Simulation summary

- Zn2NCl [P3m1], +1% biaxial strain in the (0001) plane: PBE+D3(BJ) strain energy E_s 1.859 meV atom⁻¹, direction-averaged in-plane stress σ_ip (positive for tension) 1.844 GPa
- CaTiO3 [Pm-3m, #221], on the lattice of SrTiO3: GGA-PBE compression modulus 147 GPa; vs experiment: unstrained CaTiO3 (Pnma): bulk modulus 180.6 GPa (X-ray diffraction in a diamond-anvil cell)
- Ta2NbMoP4 [Pmm2, #25]: r²SCAN ρ_calc 9.045 g/cc, average nearest-neighbor distance ⟨d_NN⟩ 2.500 angstrom, a-axis length 3.302 angstrom, length of lattice vector b 6.557 angstrom, unit cell dimension c 5.721 angstrom, average Nb-site bond length (6 nearest neighbors) 2.510 angstrom
- Ag2Au7Sn3 [P3m1]: GGA-PBEsol density of electronic states g(E) within roughly 0.4 eV on either side of the Fermi level 0.246 states/eV per atom